Q: What does PET-MAD-S 1.6 (machine-learned potential) give for Ga2AlAs3 (gallium aluminum arsenide) in I-4m2, No. 119 (+3% biaxial strain parallel to (001))?
A: The volume per atom is 23.6 A^3/atom.

Task: estimate the RPBE+D3 result for MgHgI4 (magnesium mercury iodide) in P-4m2, No. 115.
Answer: volume per atom 42.2 A^3/atom

Task: estimate the MACE-MPA-0 (machine-learned potential) result for Ba2ZrTiO6 (barium zirconium titanium oxide) in Pmm2, No. 25 (under 9 GPa).
Answer: volume per atom 13.7 A^3/atom

Q: What does r²SCAN+rVV10 give for trigonal Se in P3221, No. 154 (+1.2% biaxial strain parallel to (11-20))?
A: The volume per atom is 27.1 A^3/atom.
As measured, unstrained Se (P3121) has a volume of 26.10 Å³/atom (diffraction).

Task: estimate the GGA-PBEsol result for wurtzite CdSe in P63mc (started as Cmc21).
Answer: volume per atom 28.1 A^3/atom
When it is measured, the volume is 28.05 Å³/atom (diffraction).

Task: estimate the SevenNet-0 (machine-learned potential) result for MnP-type PdGe in Pnma, No. 62 (uniaxial strain ε = +1% along [100]).
Answer: volume per atom 16.6 A^3/atom
In experiments on unstrained PdGe (Pnma), the volume is 15.75 Å³/atom (diffraction).

Q: What does PBE+D3(BJ) give for B2NP in Cm, No. 8 (uniaxial strain ε = +1.2% along [001])?
A: The volume per atom is 9.6 A^3/atom.

Task: estimate the PET-OMat-S (machine-learned potential) result for DyNi2Si2 (dysprosium nickel silicide) in I4/mmm, No. 139.
Answer: volume per atom 14.9 A^3/atom